C4H2N10O7 (Pc): theory against experiment

### Volume
| source | value | notes |
|---|---|---|
| rVV10 | 10.76 Å³/atom | calculated |
| PET-OMAD-S+D3(BJ) (machine-learned potential) | 10.93 Å³/atom | calculated |
| measured | 10.80 Å³/atom | 173 K, diffraction |